Computed values

At the PBE+D3(BJ) level, Bi2Se3 [C2/m] shows a lattice constant a of 7.179 Å, a lattice constant b of 4.145 Å, a lattice constant c of 9.783 Å, a density of 7.703 g/cm³, a mean distance to the nearest neighbour of 2.905 Å and a mean distance from Se to its 3 nearest neighbours of 2.932 Å. In experiments on Bi2Se3 (R-3m), the density is 7.51 g/cm³ (298 K).
At the GGA-PBE level, AlCu<sub>3</sub> [Pmmn] shows a lattice constant a of 4.241 Å, a lattice constant b of 5.204 Å, a lattice constant c of 4.543 Å, a density of 7.208 g/cm³, a mean distance to the nearest neighbour of 2.595 Å and a shortest distance between two atoms of 2.591 Å.
According to GGA-PBEsol, hafnium titanate (HfTiO<sub>4</sub>) [P2<sub>1</sub>] has a lattice constant a of 4.844 Å, a lattice constant b of 4.936 Å, a lattice constant c of 5.092 Å, a density of 7.920 g/cm³, a mean distance to the nearest neighbour of 1.965 Å and a β of the conventional cell of 90.11 °. Measurements on HfTiO4 (Pbcn) find a density of 7.21 g/cm³.
At the GGA-PBE level, substitutional Pb on the Al site (PbAl) in AlGaO<sub>3</sub> [R-3] (1 in every 8 substituted) shows a lattice constant a of 5.025 Å, a lattice constant c of 13.55 Å, a mean distance from the doped site to its 6 nearest neighbours of 2.273 Å and a change in volume per atom of 4.675 %.
According to PBE+D3(BJ), Hf<sub>2</sub>S<sub>8</sub>TiZr [P2/m] has a lattice constant a of 6.155 Å, a lattice constant b of 3.556 Å and a lattice constant c of 11.38 Å.
According to r²SCAN, rutile zinc difluoride has a lattice constant a of 4.705 Å and a lattice constant c of 3.126 Å. When ZnF2 (P42/mnm) is measured, a = 4.703, c = 3.134 Å (296 K).
At the GGA-PBE level, Si2CGe [R3m] shows a lattice constant a of 3.459 Å, a lattice constant c of 17.95 Å, a density of 3.773 g/cm³, a mean distance to the nearest neighbour of 2.050 Å and a shortest distance between two atoms of 1.918 Å.
According to r²SCAN, substitutional O on the N site (ON) (site 2 of 3) in B<sub>6</sub>N<sub>5</sub>P [R3] (1 in every 20 substituted) has a lattice constant a of 4.618 Å, a lattice constant c of 13.52 Å, a mean distance from the doped site to its 4 nearest neighbours of 1.697 Å and a change in volume per atom of 1.180 %.